B$_{2}$MoSnTi$_{5}$ (space group Pm) by PBE -> volume per atom 14.7 Å^3/atom
Pt$_{3}$RhTe$_{6}$ (space group R3m) by r²SCAN+rVV10 -> mass density 10.14 g/cc, energy above the lowest-energy combination of other phases 12 meV/atom, atomisation energy per atom 4.34 eV per atom, Fermi-level density of states 0.41 per eV per atom
BaF$_{2}$ (space group P4/nmm) by r²SCAN -> formation energy from the elements -4.14 eV per atom [experimental value: BaF2 (Fm-3m): formation enthalpy -1207.1 kJ/mol (298 K)]
K$_{2}$NaS$_{3}$Sb (space group Cc) by PBE -> net spin moment 0.00 Bohr magnetons per atom
BeO$_{6}$Sr$_{2}$Te (space group Fm-3m) by TASK -> computed TASK lowest direct band gap minus fundamental band gap 0.00 eV
ReSTe (space group F-43m) by r²SCAN+rVV10 -> net spin moment 0.00 Bohr magnetons per atom
FeMoO4 (space group Cmmm), transition: Néel by r²SCAN+U fit to orders, Monte Carlo -> Néel point from a spin-model fit to magnetic orders 236 K [experimental value: FeMoO4 (II): Néel temperature 45 K]
CrNa$_{2}$O$_{4}$ (space group Fd-3m) by r²SCAN -> mass density 3.13 g/cc, energy above the lowest-energy combination of other phases 29 meV/atom, atomisation energy per atom 4.46 eV per atom [experimental value: CrNa2O4 (Cmcm): cohesive energy 2950.1 kJ/mol (enthalpy of atomisation at 298 K); CrNa2O4 (orthorhombic, Cmcm): density 2.72 g/cm³ (298 K)]
Ba4PrMn3O12 (space group R-3m) by r²SCAN -> volume per atom 14.4 Å^3/atom [experimental value: volume 13.85 Å³/atom (diffraction)]
CuInP2Se6 (space group P31c) by r²SCAN -> volume per atom 25.3 Å^3/atom
Al$_{2}$H$_{11}$K$_{4}$Na$_{2}$ (space group P4mm) by r²SCAN -> formation energy from the elements -0.30 eV per atom
BeHf$_{3}$Ir$_{3}$Si$_{2}$ (space group P-62m) by r²SCAN -> net spin moment 0.00 Bohr magnetons per atom
Ca$_{2}$O$_{4}$Ti (space group Pnma) by r²SCANh -> computed E$_{g}$^dir 5.79 eV, mass density 3.10 g/cc, energy above the lowest-energy combination of other phases -3 meV/atom
I-Cu$_{2}$S$_{4}$W by r²SCAN+rVV10 -> formation energy from the elements -0.52 eV per atom
AlH$_{6}$Na$_{3}$ (space group Fm-3m) by HSE06 -> computed energy gap 3.55 eV
AuBa$_{5}$Bi$_{2}$ (space group I4/mcm) by PBE -> mass density 6.33 g/cc, energy above the lowest-energy combination of other phases 71 meV/atom, atomisation energy per atom 2.93 eV per atom, Fermi-level density of states 0.96 per eV per atom